[r2SCAN+rVV10] Ti3SiC2 [P63/mmc]: lattice constant a = 3.062 Å, lattice constant c = 17.652 Å; vs measured: a = 3.066 Å (powder, X-ray diffraction)
[HSE06] full-Heusler Co2MnSn: lattice constant a = 6.168 Å; vs measured: a = 6 Å (L2_1 full Heusler)
[PBEsol] alpha-SnS: formation energy = -0.5 eV per atom; vs measured: formation enthalpy = -100 kJ/mol (298 K)
[r2SCAN+D4] Eu2W3O12 [C2/c]: spin moment of Eu = 5.95 μB